r2SCAN+U+rVV10 gives Fr3Co2Br8 (space group R-3m, rhombohedral) a cobalt site moment of 2.50 μB.

Experimentally, CoPt3 (L1_2 ordered, Pm-3m) has an ordered moment of 1.64 μB (for Co, bulk, chemically ordered, polarized neutron scattering). r²SCAN gives CoPt3 (space group Pmmm, orthorhombic) a cobalt site moment of 2.28 μB.

r2SCAN+U predicts that Na5U2Cl12 (space group P-1, triclinic) has a uranium site moment of 2.30 μB.

r²SCAN predicts that Ni2RhGa (space group I-4m2) has a rhodium site moment of 0.38 μB.

r²SCAN predicts that Sr2Ca8Mg (space group C2/m, monoclinic) has a strontium site moment of 0.04 μB.

r²SCAN gives Ta2MnCoIr2Zn2 (space group P-4m2, tetragonal) a tantalum site moment of -0.12 μB, a manganese site moment of 3.50 μB and a cobalt site moment of -1.68 μB.

r2SCAN+U predicts that CuZnPdF6 (space group C2/c, monoclinic) has a copper site moment of -0.79 μB and a palladium site moment of 1.42 μB.

r²SCAN predicts that Sr2AmNbO6 (space group P21/c) has an americium site moment of 5.34 μB and a niobium site moment of 0.04 μB.

r2SCAN+U gives Sr3Mn2RhO9 (space group P-3m1, trigonal) a manganese site moment of 2.72 μB and a rhodium site moment of 0.79 μB.

r²SCAN gives EuNbF6 (space group R-3m, rhombohedral) a europium site moment of 6.59 μB and a niobium site moment of 0.60 μB.

r²SCAN gives CsNaNpF6 (space group P-31c) a neptunium site moment of 2.57 μB.

r²SCAN gives Ni14AlSi (space group P4/mmm, tetragonal) an aluminum site moment of -0.04 μB.

r²SCAN predicts that MoFe2 (space group Fd-3m) has a molybdenum site moment of 0.16 μB and an iron site moment of 2.67 μB.

r²SCAN gives Na4AgTeO6 (space group C2/c) a silver site moment of 0.41 μB.

r²SCAN predicts that Y2CuB4O10 (space group P2_1/c, monoclinic) has a copper site moment of 0.68 μB.

Experimentally, NpOs2 (Fd-3m) has an ordered moment of 0.4 μB (polycrystal, for Np, Mössbauer hyperfine field). r²SCAN predicts that NpOs2 (space group Fd-3m) has a neptunium site moment of 3.43 μB and an osmium site moment of -0.33 μB.

r²SCAN predicts that HfTi4Se8 (space group R-3m, rhombohedral) has a hafnium site moment of 0.03 μB.

r2SCAN+U predicts that NaCuZr2F11 (space group P-1) has a copper site moment of 0.83 μB.

r²SCAN predicts that NiRhPtGe (space group Fmmm) has a nickel site moment of 0.58 μB, a rhodium site moment of 0.33 μB and a platinum site moment of 0.11 μB.

r2SCAN+U predicts that CsK2TiF6 (space group P21/c) has a titanium site moment of 0.72 μB.

r²SCAN predicts that Mn3FeNi12 (space group P4/mmm, tetragonal) has an iron site moment of 3.16 μB.

r2SCAN+rVV10 gives K3CeSb2Te6 (space group C2/m, monoclinic) a cerium site moment of 1.05 μB.

r²SCAN predicts that CaNi12 (space group I4/mmm, tetragonal) has a calcium site moment of -0.07 μB.

r²SCAN gives EuPdAt4O12 (space group C2) a europium site moment of 6.51 μB.

r²SCAN gives NiZr6Cl15 (space group Im-3m) a nickel site moment of 0.31 μB and a zirconium site moment of 0.06 μB.

r2SCAN+U gives NaCrF6 (space group Pnma, orthorhombic) a chromium site moment of 0.85 μB.

r2SCAN+rVV10 predicts that CeYBr5 (space group P2_1/m, monoclinic) has a cerium site moment of 1.30 μB and an yttrium site moment of 0.17 μB.

r²SCAN gives Ti3Fe2Zn3 (space group P-62m) a titanium site moment of -0.70 μB and an iron site moment of 1.88 μB.

r²SCAN gives ordered Hf0.5Ti1.5Ni (space group Cmcm, orthorhombic) a hafnium site moment of -0.12 μB and a nickel site moment of -0.06 μB.

r²SCAN gives Ti2CrIr (space group Fm-3m, cubic) a titanium site moment of -0.42 μB, a chromium site moment of 1.68 μB and an iridium site moment of 0.12 μB.

r²SCAN predicts that GdCuZn2 (space group Cmcm, orthorhombic) has a gadolinium site moment of 7.13 μB.

As measured, CoPt (CuAuI type, P4/mmm) has an ordered moment of 1.6 μB (for Co, ordered) and an ordered moment of 0.25 μB (for Pt, ordered). r²SCAN gives L11 CoPt a cobalt site moment of 2.09 μB and a platinum site moment of 0.31 μB.